| crystal | symmetry | case | method | remark | result | measured |
|---|---|---|---|---|---|---|
| zinc-blende boron nitride | - | (110) face, 6.4 Å film | non-SCC DFTB+LJ (tight binding) | - | surface energy 1.77 J/m² | - |
| Al1 Au2 Mn1 | Fm-3m, #225 | (110) face, 4.5 Å film | PBE | - | mean distance to the nearest neighbour 2.739 Å; distance between the film's outermost nuclei 2.413 Å; shortest distance between two atoms 2.717 Å | - |
| L12 AlFe3 | - | (111) face, 10.4 Å film | PBEsol | - | surface energy 2.37 J/m² | - |
| zirconium titanate | C2/m, #12 | (100) face, 6.1 Å film | revPBE | - | ionization potential 7.49 eV | - |
| Cu1 O1 S1 Y1 | R3m, #160 | (11-20) face, 11.4 Å film | WC | - | calculated band gap 1.52 eV | - |
| GeSi5N8 | I-4 | O substituting for N (next to 1 Ge and 2 Si), 1 in 16 | PBE+D3(BJ) | doubtful: it includes the strain energy of another functional's geometry | substitution energy -0.08 eV | - |
| Ge2 Sb2 Se5 | Cm, #8 | - | LDA | - | lattice constant a 12.52 Å; lattice constant b 5.605 Å; lattice constant c 8.848 Å; density 5.883 g/cm³; mean distance to the nearest neighbour 2.666 Å; β of the conventional cell 134.5 ° | - |
| SbInSeTe2 | - | sheet | HSE06 | doubtful | ionization potential 5.24 eV | - |
| diamond cubic elemental silicon | Fd-3m, #227 | neutral vacancy (Va_Si), 54-atom cell | PBEsol | doubtful | net spin moment of the cell 0.250 μB; largest spin moment on one atom 0.035 μB | - |
| Al1 Ga1 In2 S6 | R3, #146 | - | PBE | - | formation energy -0.65 eV per atom | - |
| Be1 S2 Te1 Zn2 | Imm2, #44 | (010) face, 5.9 Å film | r2SCAN | - | calculated band gap 1.27 eV | - |
| F4 Mg1 Zn1 | P-42_1m, #113 | (100) face, 4.7 Å film | LDA | doubtful: it includes the strain energy of another functional's geometry | surface energy 0.85 J/m² | - |
| t-zirconium(IV) oxide | - | (100) face, 10.8 Å film | PBEsol | - | mean distance to the nearest neighbour 2.027 Å; distance between the film's outermost nuclei 9.397 Å; shortest distance between two atoms 1.994 Å | - |
| iron monoselenide | P4/nmm, #129 | sheet, 2 layers | vdW-DF-C09 | doubtful | work function 4.45 eV | FeSe (P4/nmm): work function = 5.05 eV (on the (001) face, by laser photoemission, on a cleaved crystal) |
| Ga5PAs4 | R3m | (11-20) surface, 6.0 Å film | LDA | - | electron affinity 4.86 eV | - |
| TiAl2 | - | (010) film, about 12 Å thick | PBE | - | lattice constant a 3.933 Å; lattice constant b 4.006 Å; mean distance to the nearest neighbour 2.728 Å; height between the outermost atoms 10.32 Å | - |